Calculated properties

1. SnGeO$_4$ (Cmmm), Al substituting for Ge (AlGe), 1 out of 4: PET-OMat-S (machine-learned potential) ΔE$_{sub}$ -1.80 eV
2. Ti$_2$SSe$_2$Te (P3m1), Fe substituting for Ti (FeTi) (next to 3 Se and 3 Te), 1 out of 8: rev-vdW-DF2 (remark: doubtful) lattice parameter along the a axis 3.439 angstrom, lattice parameter c 12.84 angstrom, ⟨d⟩ from the doped site to its 6 NNs 2.541 angstrom, ΔV/V (per-atom volumes) -2.600 %
3. La4Mg3Zn (Im-3m), neutral La vacancy, 32-atom cell: r²SCAN+SOC near-Fermi-level density of states (DOS, window half-width ≈ 0.4 eV) 0.989 states/eV per atom
4. MoVS$_4$ (P$\bar{6}$m2), As substituting for S (As$_{S}$) (next to 3 Mo), 1 out of 16: PBE+D3(BJ) near-Fermi-level density of states (DOS, window half-width ≈ 0.4 eV) 0.432 states/eV per atom, spin polarization P close to the Fermi level -20.36 %, cell spin magnetic moment 2.959 μ_B, maximum atom-resolved spin moment 0.701 μ_B
5. delafossite CuInO2 (R-3m), Cd substituting for In, 1 in 7: GGA-PBEsol lattice parameter along the a axis 3.314 angstrom, lattice parameter c 17.37 angstrom, ⟨d⟩ from the doped site to its 6 NNs 2.300 angstrom, ΔV/V (per-atom volumes) 0.632 %
6. Li$_2$MnCoAs$_2$ (P$\bar{4}$m2): GGA-PBE (remark: doubtful) calculated E$_{gap}$ 0.00 eV
7. TaNbC$_2$ (R$\bar{3}$m): GGA-PBEsol lattice parameter along the a axis 3.143 angstrom, lattice parameter c 15.41 angstrom
8. HfZrSi$_2$O$_8$ (I$\bar{4}$m2), neutral O vacancy (VO) (site 1 of 2), cell size N$_{atoms}$ = 36: PBE0@PBE calculated widest band gap in the vicinity of the Fermi level 4.918 eV, calculated energy of the lowest unoccupied state relative to the highest occupied state 4.918 eV
9. monoclinic indium monoselenide (C2/m), 2D slab, thickness of 3 layers: SevenNet-l3i5+D3(BJ) (machine-learned potential) cleavage energy E$_{cl}$ 0.48 J m⁻²
10. anatase titania (I4$_1$/amd): rigid-ion Morse (force field) volume 11.4 Å3/atom; vs experiment: volume = 11.36 Å³/atom (diffraction)
11. Nb$_2$AlC MAX phase (P6$_3$/mmc), neutral Nb self-interstitial (Nb$_{i}$), cell size N$_{atoms}$ = 32: GGA-PBEsol near-Fermi-level density of states (DOS, window half-width ≈ 0.4 eV) 0.395 states/eV per atom
12. Ruddlesden-Popper barium orthostannate (001) surface, film thickness 19.9 Å: GGA-PBE conduction band minimum below the vacuum level 1.12 eV